First-principles data

mBEEF gives YBaBSe4 (space group P21/m) a calculated widest gap near the Fermi level of 1.977 eV and a calculated gap between filled and empty levels of 1.977 eV.
HSE06 predicts that a copper atom occupying a cadmium lattice site in InCdAsS (space group R3m) (substituted fraction x = 1/7) has a calculated widest gap near the Fermi level of 0.827 eV and a calculated gap between filled and empty levels of 0.000 eV.
HSE06 predicts that CuAu-ordered CuInS2 (space group P-4m2) has a calculated widest gap near the Fermi level of 1.204 eV and a calculated gap between filled and empty levels of 1.204 eV. When CuInS2 (I-42d) is measured, the band gap is 1.57 eV.
HSE06 gives an antimony atom occupying a selenium lattice site in Cu2BeSiSe4 (space group I-42m) (substituted fraction x = 1/16) (remark: doubtful) a calculated widest gap near the Fermi level of 0.569 eV.
PBE0 gives kesterite SnZnCu2Se4 (remark: doubtful) a calculated widest gap near the Fermi level of 1.405 eV. Experimentally, it has a band gap of 1.05 eV (kesterite, direct, at zone centre, diffuse reflectance and transmission).
evGW0@r2SCAN gives Y2Se2Te (space group Immm) a calculated widest gap near the Fermi level of 2.699 eV and a calculated gap between filled and empty levels of 2.699 eV.
HSE06 predicts that Al substituting for Cd (site 6 of 7) in MgCd7SSe7 (space group P3m1) (1 in 21) (remark: doubtful: the k-mesh, or the interpolation on it, may be too coarse) has a calculated widest gap near the Fermi level of 1.271 eV.
HSE06 predicts that a neutral missing sulfur atom (site 2 of 3) in InNa5S4 (space group P21/m) (40-atom host supercell) has a calculated widest gap near the Fermi level of 2.335 eV and a calculated gap between filled and empty levels of 2.335 eV.
PBE0 predicts that a bismuth atom occupying an antimony lattice site in SnCsSb (space group P63mc) (substituted fraction x = 1/8) has a calculated widest gap near the Fermi level of 0.926 eV and a calculated gap between filled and empty levels of 0.926 eV.
r2SCAN+D3(BJ)-ATM gives a neutral missing molybdenum atom in Mo2WS6 (space group Cm) (36-atom host supercell) a calculated widest gap near the Fermi level of 0.509 eV and a calculated gap between filled and empty levels of 0.070 eV.
HSE06 gives Mg4HfSnO8 (space group F-43m) a calculated widest gap near the Fermi level of 4.393 eV and a calculated gap between filled and empty levels of 4.393 eV.
HSE06 gives a gold atom occupying a cadmium lattice site in rock-salt CdSe (substituted fraction x = 1/16) a calculated widest gap near the Fermi level of 0.217 eV and a calculated gap between filled and empty levels of 0.000 eV. In experiments on undoped CdSe (phase not stated), the band gap is 1.74 eV (direct, approximate).
vdW-DF3-opt2 predicts that a bismuth atom occupying a platinum lattice site in PtLi2H6 (space group Fm-3m) (substituted fraction x = 1/8) has a calculated widest gap near the Fermi level of 0.762 eV and a calculated gap between filled and empty levels of 0.000 eV.
HSE06 gives a neutral missing lead atom (site 1 of 6) in Pb8Se3Te5 (space group Pmm2) (32-atom host supercell) a calculated widest gap near the Fermi level of 1.131 eV and a calculated gap between filled and empty levels of 0.000 eV.
HSE06 predicts that a bromine atom occupying a tellurium lattice site (site 2 of 4) in Mo2TiSe2Te4 (space group P3m1) (substituted fraction x = 1/16) has a calculated widest gap near the Fermi level of 0.620 eV, a calculated gap between filled and empty levels of 0.000 eV, a net spin moment of the cell of 0.989 μB and a largest spin moment on one atom of 0.142 μB.
GW (G₀W₀@HSE06) predicts that SrHfO3 (space group Pnma) has a calculated widest gap near the Fermi level of 6.388 eV and a calculated gap between filled and empty levels of 6.388 eV. In the lab, SrHfO3 (Pnma) shows a band gap of 6.1 eV (film, spectroscopic ellipsometry).
HISS gives Zr2La2O7 pyrochlore a calculated widest gap near the Fermi level of 6.519 eV and a calculated gap between filled and empty levels of 6.519 eV.
vdW-DF3-opt1 predicts that a selenium atom occupying an arsenic lattice site (next to 3 Al and 1 In) in Al2InAs3 (space group Cmc21) (doped with 16.7% selenium) has a calculated widest gap near the Fermi level of 0.816 eV and a calculated gap between filled and empty levels of 0.000 eV.
SCAN gives S substituting for O (3-fold site) in LiAlSi2O6 (space group C222) (1 in 18) a calculated widest gap near the Fermi level of 4.915 eV and a calculated gap between filled and empty levels of 4.915 eV.
r2SCAN gives N substituting for S in PtS (space group P42/mmc) (under +1.5% of biaxial strain in the (001) plane, 1 in 16) a calculated widest gap near the Fermi level of 0.800 eV and a calculated gap between filled and empty levels of 0.000 eV. As measured, undoped PtS (P42/mmc) has a band gap of 0.64 eV (thermal gap).
r2SCAN predicts that a neutral sodium antisite on the tin site (3-fold site) in Sn2NaKCl6 (space group R3) (30-atom host supercell) (remark: doubtful: the moment doesn't fit the electron count, so bands are partly filled on this k-mesh) has a calculated widest gap near the Fermi level of 2.385 eV and a calculated gap between filled and empty levels of 0.000 eV.
LDA gives an iodine atom occupying a tellurium lattice site (next to 2 Mg and 2 Zn) in Zn3MgSTe3 (space group Pm) (substituted fraction x = 1/12) a calculated widest gap near the Fermi level of 0.346 eV and a calculated gap between filled and empty levels of 0.000 eV.
r2SCAN predicts that a neutral F vacancy in Cs2CdNiF6 (space group Fm-3m) (30-atom cell) (remark: not the ground state) has a calculated widest gap near the Fermi level of 0.932 eV and a calculated gap between filled and empty levels of 0.419 eV.
vdW-DF-C09 gives neutral interstitial oxygen in SrHOI (space group P63mc) (32-atom host supercell) a calculated widest gap near the Fermi level of 2.226 eV and a calculated gap between filled and empty levels of 2.226 eV.